Computed values

HISS predicts that Hf2ZrGa3 in Cmmm (+2.25% isotropic strain within the (001) plane) has a theoretical energy gap of 0.00 eV.

r²SCAN predicts that CdGa2O4 in P-42m (+1.2% isotropic strain within the (001) plane) has a theoretical energy gap of 1.98 eV. Experiment gives unstrained CdGa2O4 (Fd-3m) a band gap of 3.5 eV (powder, diffuse reflectance).